Calculated properties

When a (0 0 1)-oriented tetragonal bismuth oxybromide surface (P4/nmm, tetragonal) is calculated with DFT-r2SCAN, the surface energy is 0.04 J/m^2.
When Ti$_3$C$_2$As (P6$_3$/mmc, hexagonal) is calculated with DFT-PBEsol, the net spin moment is 0.00 μ_B/atom.
When the (20-1) surface of PTe16Se7O56 (Cm) is calculated with r2SCAN+rVV10, the surface energy is 0.38 J/m^2.
We ran DFT-HSE06 on HgCuAgGeS$_4$ (I-4, tetragonal) and found that its theoretical E$_g$ (direct) is 1.31 eV and its theoretical band gap in the presence of spin-orbit coupling is 1.31 eV.
We ran r2SCAN+U on NaMgFe(SO4)3 (R3c) and found that its shear modulus of elasticity is 43 GPa and its Young's modulus E is 110 GPa.
We ran DFT-r2SCAN on CsCl-type HgMn and found that its atomic volume is 18.2 A^3/atom. In the lab, it shows a volume of 18.38 Å³/atom (diffraction).
When a (1 1 0)-oriented Cu$_2$RhHf surface (I4/mmm, tetragonal) is calculated with DFT-r2SCAN, the surface energy is 2.14 J/m^2.
When TiHf$_{11}$O$_{12}$N$_8$ (Pmm2, orthorhombic) is calculated with DFT-r2SCAN, the ρ is 8.74 g/cm3, the E$_{hull}$ (compound itself excluded from the hull) is 58 meV atom⁻¹ and the atomization energy per atom is 7.51 eV/atom.
When SrLi$_2$SiS$_4$ (I-42m, tetragonal) is calculated with an estimate of Ce³⁺'s light (r2SCAN+U ΔSCF and a learned potential's force constants, scaled to measurement), the estimated photon energy of 5d → 4f emission from trivalent cerium is 3.11 eV.
When Y₃PbN₂ (No. 194) is calculated with DFT-r2SCAN, the shear modulus of elasticity is 72 GPa and the Young's modulus E is 177 GPa.
When Al$_2$SrSiO$_3$N$_2$ (P2$_1$2$_1$2$_1$, orthorhombic) is calculated with DFT-HSE06, the net spin moment is 0.00 μ_B/atom.
We ran PBE0 on AlSc$_{15}$Mg$_8$O$_{32}$ (R-3m, rhombohedral) and found that its atomic volume is 11.8 A^3/atom.
When NiZr$_2$Sc (Cmcm, orthorhombic) is calculated with DFT-r2SCAN, the formation energy from the elements is -0.22 eV/atom.
When Cd$_3$Pt(H$_2$PO$_3$)$_8$·4H$_2$O (P1, triclinic) is calculated with r2SCAN+rVV10, the formation energy from the elements is -1.39 eV/atom.
We ran DFT-r2SCAN on LuNdO$_3$ (Pnma, orthorhombic) (remark: 4f moments left out) and found that its net spin moment is 0.00 μ_B/atom.
When CoSi$_{35}$C$_{36}$ (P3m1, trigonal) is calculated with DFT-HSE06, the theoretical bandgap is 0.00 eV.